Compound  Space group  System  Theory  Result  expt.
Sr2PdAgN  P4/mmm  -  DFT-r2SCAN  wavelength of the dip in R(λ) 650 nm; reflectivity at the dip 40 %  -
Zr-Ti-Zn compound Zr$_{4}$TiZn$_{7}$  P-1, triclinic  -  DFT-r2SCAN  total magnetic moment per atom 0.00 Bohr magnetons per atom  -
V-Cr-Fe compound V$_{6}$CrFe  C2/m, monoclinic  -  DFT-r2SCAN  heat of formation 0.00 eV atom⁻¹  -
K2NaPu3O12  R-3m  -  DFT-r2SCAN  abs(m$_{spin}$) on Pu (SOC) 0.95 μ_B; net spin moment with SOC 0.97 μB per formula unit  -
Cs$_{2}$CeS$_{2}$Cl$_{2}$  I4/mmm, tetragonal  -  r2SCAN+rVV10 shifted to the HSE06 gap  refractive index at 589 nm (E ⊥ c) 2.23; refractive index n$_{c}$ at 589 nm 1.90  -
Mg5ZrAu6  Immm  -  DFT-r2SCAN  avg. Bader vol. (Mg) 5.8 Å³; avg. Bader vol. (Zr) 13.4 Å³; avg. Bader vol. (Au) 29.1 Å³  -
francium ytterbium bromide Fr$_{2}$YbBr$_{4}$  I4/mmm, tetragonal  -  r2SCAN+rVV10  average volume per atom 41.2 Å3/atom  -
Ca2NbIr3  P63/mmc  -  DFT-r2SCAN  Drude plasma frequency 3.87 eV; v$_{F}$,rms 4.60 ×10⁵ m/s; interconnect figure of merit ρλ 17.4 ×10⁻¹⁶ Ω m²; minimum plasma energy ħω_p 3.65 eV; Drude plasma energy (maximum over directions) 4.29 eV; product of resistivity and electron mean free path along the most favourable axis 14.7 ×10⁻¹⁶ Ω m²  -
cesium actinium uranium sulfide Cs$_{2}$AcUS$_{4}$  P2/m, monoclinic  -  r2SCAN+rVV10  ⟨q$_{Bader}$⟩(Cs) 0.78 e; ⟨q$_{Bader}$⟩(Ac) 2.04 e; ⟨q$_{Bader}$⟩(U) 1.95 e; ⟨q$_{Bader}$⟩(S) -1.39 e  -
Na$_{2}$Ba$_{2}$B$_{10}$O$_{17}$(OH)$_{2}$  C2, monoclinic  -  DFT-r2SCAN  bulk elastic modulus 87 GPa  -
Cr-Fe-Ni compound CrFe$_{2}$Ni  I-4m2, tetragonal  -  DFT-r2SCAN  calculated energy band gap 0.00 eV  -
scandium palladium telluride ScPd$_{8}$Te$_{2}$  Immm, orthorhombic  -  DFT-r2SCAN  average volume per atom 17.2 Å3/atom  -
KMoO(P2O7)  P21/c  -  r2SCAN+U  total magnetic moment per atom 0.00 Bohr magnetons per atom  -
Y3AuN  Pm-3m  -  DFT-r2SCAN  density of states at the Fermi energy including spin-orbit interaction 0.93 per eV per atom  -
hafnium rhodium arsenide HfRh$_{7}$As$_{2}$  I4/mmm, tetragonal  -  DFT-r2SCAN  modulus of rigidity (G) 88.2 GPa; Young's modulus (Y) 233 GPa; Poisson ratio 0.32; crystallographic density D$_{x}$ 11.4 g/cm³; bulk modulus (K) 220 GPa; universal anisotropic index 0.25  -
La3Zn  Immm  -  DFT-r2SCAN  imaginary part of the interband dielectric function at 0.5 eV 78; imaginary part of the interband dielectric function at 0.75 eV 49; imaginary part of the interband dielectric function at 1 eV 36; imaginary part of the interband dielectric function at 1.25 eV 34; imaginary part of the interband dielectric function at 1.5 eV 37; imaginary part of the interband dielectric function at 2 eV 24  -
Sc-Co-Ag compound Sc$_{6}$Co$_{2}$Ag  Immm, orthorhombic  -  DFT-r2SCAN  ⟨q$_{Bader}$⟩(Sc) 1.17 e; ⟨q$_{Bader}$⟩(Co) -2.31 e; ⟨q$_{Bader}$⟩(Ag) -2.40 e  -
gadolinium boride GdB$_{12}$  Fm-3m, cubic  -  DFT-r2SCAN  density of electronic states at ε$_{F}$ 0.078 per eV per atom  -
Cu$_{3}$MnSe$_{2}$S$_{2}$  Cmm2, orthorhombic  -  DFT-r2SCAN  Néel temperature 45 K; mean-field transition temperature T$_{MF}$ 78 K; Curie-Weiss temperature θ$_{CW}$ 39 K; magnon bandwidth W 47 meV; spin-wave velocity along the fastest direction 7.3 km s⁻¹; velocity of the slowest spin waves 3.9 km s⁻¹  -
K$_{6}$TeO$_{6}$  R-3, rhombohedral  -  DFT-r2SCAN  avg. Bader vol. (K) 19.7 Å³; avg. Bader vol. (Te) 9.2 Å³; avg. Bader vol. (O) 16.6 Å³  -
C$_{3}$H$_{7}$N$_{11}$O$_{2}$  Cc, monoclinic  -  r2SCAN+rVV10  average volume per atom 9.1 Å3/atom  volume = 9.58 Å³/atom (296 K, diffraction)
cesium rubidium titanium bromide Cs$_{2}$RbTiBr$_{6}$  Pmmn, orthorhombic  -  r2SCAN+U+rVV10  absolute difference between majority- and minority-spin VBM energies 1.10 eV; absolute difference between majority- and minority-spin CBM energies 0.66 eV  -
Au5As  Amm2  -  DFT-r2SCAN  volume-specific absorption cross-section σ$_{abs}$/V of a small sphere in H₂O (400–700 nm) 17 μm²/μm³; volume-specific absorption cross-section σ$_{abs}$/V of a small sphere in H₂O (700–1350 nm) 3.0 μm²/μm³  -
Ac2InCrS6  P21/c  -  DFT-r2SCAN  modulus of the chromium nuclear quadrupole coupling e²Qq/h 8.13 MHz; highest ν$_{NQR}$(Cr) 4.08 MHz; EFG tensor eigenvalue V$_{zz}$ for Ac -12.9 ×10²¹ V/m²; η of the EFG at Ac 0.43  -
Fe-Ru-Pt compound FeRuPt$_{6}$  C2/m, monoclinic  99Ru Mössbauer effect  DFT-r2SCAN  chemical isomer shift of Ru relative to ruthenium metal -0.40 mm/s; e²qQ for Ru 0.24 mm/s; EFG tensor eigenvalue V$_{zz}$ for Ru 3.06 ×10²¹ V/m²; η of the EFG at Ru 0.63  -
Zr-Ir-Pd compound Zr$_{3}$Ir$_{2}$Pd  Cmmm, orthorhombic  -  DFT-r2SCAN  imaginary part of the interband dielectric function at 0.5 eV 110; imaginary part of the interband dielectric function at 0.75 eV 64; imaginary part of the interband dielectric function at 1 eV 37; imaginary part of the interband dielectric function at 1.25 eV 25; imaginary part of the interband dielectric function at 1.5 eV 21; imaginary part of the interband dielectric function at 2 eV 13  -
Ru-Rh-In-Sn compound RuRhInSn  Pmmm, orthorhombic  -  DFT-r2SCAN  density of states at the Fermi energy including spin-orbit interaction 0.40 per eV per atom  -
scandium iron telluride Sc$_{5}$Fe$_{2}$Te$_{2}$  Cmcm, orthorhombic  -  DFT-r2SCAN  Te 5p electron count per atom (filled states) 4.7; occupied Te 5p band centre relative to E$_{F}$ -4.09 eV  -
MnBPO$_{4}$(OH)$_{2}$  P3$_{1}$21, trigonal  -  r2SCAN+U  valence band effective density of states N$_{v}$ at 300 K 8.7e+20 cm⁻³; separation of the two highest valence bands in the VBM spin channel 0.00 eV; depth of the opposite-spin valence-band top below the VBM 0.14 eV  -
SrLaGe  Pnma  -  DFT-r2SCAN  heat of formation -0.64 eV atom⁻¹  -
NaHf$_{2}$(AsO$_{4}$)$_{3}$  R-3c, rhombohedral  -  DFT-r2SCAN  electron density-of-states effective mass 0.55 mₑ; effective DOS N$_{c}$ (T = 300 K) 1e+19 cm⁻³; energy separation to the next conduction band 0.16 eV; m$_{h}$ 2.4 mₑ; hole DOS mass m$_{dh}$ 2.8 mₑ; valence band effective density of states N$_{v}$ at 300 K 1.2e+20 cm⁻³  -
V$_{2}$CTe$_{2}$  P-3m1, trigonal  -  r2SCAN+rVV10  avg. Bader vol. (V) 9.1 Å³; avg. Bader vol. (C) 12.2 Å³; avg. Bader vol. (Te) 28.3 Å³  -